Mo$_{2}$Te$_{3}$S (No. 8) | r²SCAN+rVV10 | volume per atom 24 Å^3/atom
MgCd2ZnS2O2 (Amm2) | PBE+D3(BJ) | volume per atom 19 Å^3/atom
Ga$_{3}$PAsSb (No. 44) | DFT-PBEsol | volume per atom 24 Å^3/atom
MnPtTe$_{2}$ (No. 164) | MACE-MPA-0 (machine-learned potential) | volume per atom 23 Å^3/atom
SnCuO$_{2}$ (No. 99) | PBE+D3(BJ) | volume per atom 15 Å^3/atom
Ba$_{4}$Ru$_{2}$TaNbO$_{12}$ (No. 139) | MACE-MPA-0 (machine-learned potential) | volume per atom 14 Å^3/atom
YSc$_{2}$AlN$_{4}$ (No. 25) | DFT-r2SCAN | volume per atom 12 Å^3/atom
AgCu (No. 166) | EAM (force field) | volume per atom 15 Å^3/atom
orthorhombic ZnGeN2 (Pna21) | DFT-PBE | volume per atom 12 Å^3/atom; vs experiment: volume 11.40 Å³/atom (diffraction)
Li9Al4 (P-1) | PET-OMat-S (machine-learned potential) | volume per atom 16 Å^3/atom; vs experiment: Li9Al4 (C2/m): volume 17.14 Å³/atom (diffraction)
CoNiSi$_{4}$ (No. 129) | PET-OMat-S (machine-learned potential) | volume per atom 13 Å^3/atom
Li$_{2}$TaNbO$_{6}$ (No. 146) | MACE-MPA-0+D3(BJ) (machine-learned potential) | volume per atom 11 Å^3/atom